| formula | space group | case | theory | result | expt. |
|---|---|---|---|---|---|
| Ba₂NbIrO₆ | Fm3̄m, No. 225 | - | HSE06 | ΔE$_{f}$ -2.52 eV atom⁻¹ | - |
| TiNiCu2 | P21/m | +1% biaxial strain in the (001) plane | PBEsol | near-Fermi-level density of states (DOS, window half-width ≈ 0.2 eV) 0.679 states/eV per atom; energy relative to the unstrained structure 2.120 meV atom⁻¹; direction-averaged in-plane stress σ$_{ip}$ (positive for tension) 2.779 GPa | - |
| CuAlSe$_{2}$ | No. 194 | - | HSE06 | mean atomic volume 22.0 Å^3/atom | CuAlSe2 (I-42d): volume 21.54 Å³/atom (diffraction) |
| Ag$_{3}$Ga$_{2}$FeSeS$_{5}$ | No. 1 | - | r2SCAN | maximum local spin moment 3.684 μB | - |